Computed values

hexagonal vanadium disilicide (space group P6222), (0001) surface plane by r2SCAN+rVV10//rev-vdW-DF2 (remark: not checked against measurements) => work function 4.19 eV; vs expt.: VSi2 (P6422): work function = 4.63 eV (photoemission in ultrahigh vacuum)
monoclinic Cu-Al compound CuAl (space group C2/m), (001) surface plane, outer planes as cut: Cu/Cu/Al/Al at depths of 0.0/0.1/1.3/1.5 Å, axes: 12.1 × 4.1 × 6.9 Å by RPBE//rev-vdW-DF2 (remark: not checked against measurements) => work function 4.24 eV
cubic trimolybdenum silicide (space group Pm-3n), (211) surface plane, outer planes as cut: Mo2/Mo2/Mo2Si2/Mo2 at depths of 0.0/1.0/1.5/2.0 Å by r2SCAN+rVV10//rev-vdW-DF2 (remark: not checked against measurements) => work function 3.81 eV
2 ML of pseudomorphic Zn on Cu(111) by RPBE (remark: the added element's arrangement is assumed) => work function 4.07 eV
Co-substituted Ru(0001) with 25% Co in the first atomic layer by PBEsol (remark: the added element's arrangement is assumed) => work function 5.07 eV
orthorhombic dinickel silicide (space group Pnma), (102) surface plane, outer planes as cut: Ni/Ni/Ni2/Ni2 at depths of 0.0/0.5/0.9/1.2 Å, axes: 5.0 × 3.7 × 7.0 Å by rev-vdW-DF2 (remark: not checked against measurements) => work function 4.81 eV; vs expt.: Ni2Si (Pnma): work function = 4.94 eV
tetragonal zirconium trialuminide (space group I4/mmm), (110) surface plane, outer planes as cut: Al2Zr2/Al4/Al2Zr2/Al4 at depths of 0.0/1.4/2.8/4.3 Å, axes: 4.0 × 4.0 × 17.3 Å by optB88-vdW//rev-vdW-DF2 (remark: not checked against measurements) => work function 4.08 eV; vs expt.: ZrAl3 (phase not stated): work function = 3.31 eV (1400 K, approximate)
cubic Ir-Al compound IrAl (space group Pm-3m), (100) surface plane, outer planes as cut: Ir/Al/Ir/Al at depths of 0.0/1.5/3.0/4.5 Å by optB88-vdW//rev-vdW-DF2 (remark: not checked against measurements) => work function 5.17 eV
Rh (110) by PBEsol => work function 4.78 eV
cubic titanium(III) nitride (space group Fm-3m), (553) surface plane, unreconstructed, vicinal to N-terminated (111), second most stable step-edge termination (PBEsol, mid-range chemical potentials), lowest-coordinated atom 2-fold N, excess of 0.33 N atoms per period relative to bulk plus terraces by LDA on rescaled PBEsol geometries (remark: not checked against measurements) => work function 7.46 eV; vs expt.: TiN (Fm-3m): work function = 3.9 eV (device electrode)
cubic Mo-Al compound Mo3Al (space group Pm-3n), (210) surface plane, outer planes as cut: AlMo4/Mo/Al/Mo at depths of 0.0/0.6/1.1/1.7 Å by RPBE//rev-vdW-DF2 (remark: not checked against measurements) => work function 4.32 eV
CoSi2, (553) surface, fluorite structure, unreconstructed, terrace ending in a whole Si-Co-Si layer, vicinal to (111), second lowest-energy edge termination in PBEsol at midway chemical potentials, whose least coordinated atom is Si with 4 neighbours, with 1 more Si atom per period than the crystal and its terraces would have by RPBE on rescaled PBEsol geometries (remark: not checked against measurements) => work function 4.99 eV